crystal	symmetry	method	remark	formation energy [eV per atom]	measured
CdCu₂SnTe₄	Aem2, no. 39	LDA	doubtful: it includes the strain energy of another functional's geometry	-0.09	-
Bi₂SnZn	I-42d, no. 122	PET-OMAD-S (machine-learned potential)	-	0.10	-
CoCu₆Ni	Cmmm, no. 65	HSE06	doubtful: it includes the strain energy of another functional's geometry	0.05	-
MgZnZr	P4/nmm, no. 129	r2SCAN	-	-0.14	-
Fe3NiN4	P-43m	rSCAN	-	0.00	-
CoNiPt₂	P-6m2, no. 187	r2SCAN	doubtful: two programs disagree under PBEsol	-0.05	-
ordered Mg₀.₂₅Cd₀.₂₅Zn₀.₅S	I-42m, no. 121	PET-OMAD-S (machine-learned potential)	-	-0.91	-
C₆H₈N₂Se₂	P2₁/c, no. 14	r2SCAN+D3(BJ)	-	-0.04	-
Al₆CoCu₃	P3m1, no. 156	vdW-DF-C09	doubtful: it includes the strain energy of another functional's geometry	-0.28	-
AuO₇ScV₂	C2, no. 5	WC	doubtful: it includes the strain energy of another functional's geometry	-2.23	-
As₄BeGe₂Sn	I-42m, no. 121	PBEsol	-	0.05	-
Se₂Si	P2₁/c, no. 14	rev-vdW-DF2	-	-0.40	Se2Si (Ibam): formation enthalpy = -180 kJ/mol (298 K, thermochemical tables)